Simulation summary

crystal	space group	lab value	method	theoretical least direct gap [eV]	theoretical band gap with spin-orbit coupling [eV]
SiP	C2/m	SiP (Cmc21): band gap = 1.71 eV	HSE06	1.69	1.62